Calculated properties

[HSE06 hybrid DFT] K3GaS3 (space group P21/c): computed Eg = 3.92 eV
[r2SCAN meta-GGA] BiMgS2Br (space group C2/m), V_Bi[0] center, Bi-rich: ΔEf = 3.53 eV
[r2SCAN+rVV10] Ag2SiTeS2 (space group Imm2), (010) surface: VBM depth below vacuum = 5.26 eV
[DFT (PBEsol)] La2Pd4Al3 (space group Cmce), (010) facet: surface energy σ = 1.25 J/m^2
[derived from HSE06, and from the study of self-trapping (r2SCAN+rVV10, with the carrier's self-interaction removed), with any spin-orbit correction] AgC6N5H4 (space group P-1): computed conduction band minimum relative to the small hole polaron level, with any spin-orbit correction to Eg = 2.80 eV
[r2SCAN meta-GGA] Ta2VC2 (space group R-3m), dilute P solute: enthalpy of solution of P substituting for C = 0.93 eV, ΔH_sol(P on C site) at saturation = 2.55 eV, misfit volume of substitutional phosphorus on the carbon sublattice = 9.1 Å^3
[a calculation of effective masses (r2SCAN on HSE06's structure, without spin-orbit coupling)] ordered Mg0.5Zn0.5S (space group P-4m2): minimum directional electron effective mass = 0.24 mₑ, maximum directional electron effective mass = 0.26 mₑ, electron DOS mass = 0.24 mₑ, interband spacing to the next-higher band at the electron band edge = 0.81 eV, minimum interband spacing to the next-higher band over near-edge electron states = 0.77 eV, energy of the lowest opposite-spin conduction state above the conduction band minimum = 0.00 eV
[r2SCAN meta-GGA] BaCu2O2 (space group I41/amd): E_form = -1.50 eV per atom
[r2SCAN+rVV10] Cs4InI5 (space group R-3m): mean atomic volume = 44.6 Å^3/atom
[r2SCAN+U] PrCrF6 (space group Fm-3m): mean atomic volume = 18.7 Å^3/atom
[r2SCAN, against HSE06's band edges] ZnBe3Se4 (space group P-43m), Bi_Se center: donor energy level below the bottom of the conduction band = 2.65 eV, acceptor ionization energy = 1.84 eV, ionization energy of the deepest defect level, measured from the nearer band edge = 1.72 eV
[DD-r2SCANH with spin-orbit coupling] Li4ZrO4 (space group Cmcm): excess of the smallest direct bandgap over the fundamental bandgap at the DD-r2SCANH level = 0.23 eV
[r2SCAN meta-GGA] Ba2Mg17 (space group R-3m), interstitial H: binding energy of a single interstitial H atom = 0.32 eV, volume occupied by a single inserted H atom = -0.6 Å^3, change in total magnetization of the cell upon insertion of one H atom = 0.00 Bohr magnetons
[r2SCAN meta-GGA] Y3Mg2Ru (space group Cmmm), (110) facet: work function Φ = 3.12 eV
[DFT (PBEsol)] Y5Hf3N8 (space group R-3m): modulus of rigidity = 156 GPa, Young's modulus (Y) = 376 GPa
[DFT (PBEsol)] SrNb8O14 (space group Pbam): bulk modulus K = 188 GPa
[r2SCAN+rVV10] La3SbO (space group Pm-3m): modulus of rigidity = 31 GPa, Young's modulus (Y) = 83 GPa
[r2SCANh] Hg8Zn7TiO16 (space group C2/m): mass density = 9.18 g/cc, decomposition energy ΔEd (compound minus competing phases) = 149 meV atom⁻¹
[r2SCAN meta-GGA] GdCoSi2 (space group Amm2) (remark: the magnetic order is undecided): max. atomic moment = 7.06 Bohr magnetons, saturation magnetization = 0.00 T, absolute DOS spin polarization at EF = 0.00 %
[HSE06 hybrid DFT] silver indium molybdate (space group C2/c): computed direct band gap = 4.39 eV, computed band gap including spin-orbit coupling = 4.34 eV, mass density = 4.49 g/cc [experiment: AgInMo2O8 (phase not stated): optical gap = 2.25 eV (powder, nanostructure, hydrothermal nanosheets, from absorption edge, UV-vis diffuse reflectance)]
[r2SCAN+U] NaBi2FeO6 (space group P21): mass density = 7.75 g/cc, decomposition energy ΔEd (compound minus competing phases) = 38 meV atom⁻¹
[the study of doping limits (r2SCAN, against HSE06's band edges)] Ba4Nb2O9 (space group P63/m): n-type doping limit below the conduction band minimum = 0.65 eV
[r2SCAN meta-GGA] Li3Ba2MgSb4 (space group P-4m2), (101) surface: surface energy σ = 0.60 J/m^2
[r2SCAN meta-GGA] TiFe2Al5 (space group I4/mmm), (114) facet: surface energy σ = 1.45 J/m^2
[r2SCAN meta-GGA] Ca2PCl (space group R-3m): bulk modulus K = 39 GPa
[r2SCAN meta-GGA] double perovskite Cs2LiLuCl6, (331) facet: surface energy σ = 0.25 J/m^2
[r2SCAN meta-GGA] Rb2AgIn7 (space group P4mm): magnetic moment per atom = 0.00 μB per atom
[r2SCAN+D4] Cu2ZrCl6 (space group P1): computed Eg = 1.77 eV
[r2SCAN meta-GGA] beta1-trinickel silicide, (111) facet: r2SCAN molecular adsorption energy of H2O = -0.45 eV
[r2SCAN meta-GGA] Zr2ZnAl3 (space group R-3m), (12-32) facet: work function Φ = 3.95 eV
[r2SCAN meta-GGA] TaFe2 (space group P63/mmc): computed Eg = 0.00 eV [experiment: band gap = 0 eV (metallic, no gap)]
[r2SCAN meta-GGA] Li3CuNb8O22 (space group P1), (01-1) facet: surface energy σ = 0.77 J/m^2